Simulation summary

tetragonal perovskite PbTiO₃; SCAN; atomic volume 13.1 Å³ per atom [experiment: volume 12.67 Å³/atom (158 K, diffraction)]
AlN [F-43m, No. 216], (111) biaxial strain, ε = -2%; GGA-PBE; atomic volume 10.3 Å³ per atom [experiment: unstrained AlN (P63mc): volume 10.43 Å³/atom (diffraction)]
ordered Hf₀.₂₅Zr₀.₅Ti₀.₂₅O₂ [Pmm2, No. 25], at a pressure of 3 GPa; DFT-LDA; atomic volume 10.1 Å³ per atom
GaAlSb2 [P3m1]; GGA-PBEsol; atomic volume 28.7 Å³ per atom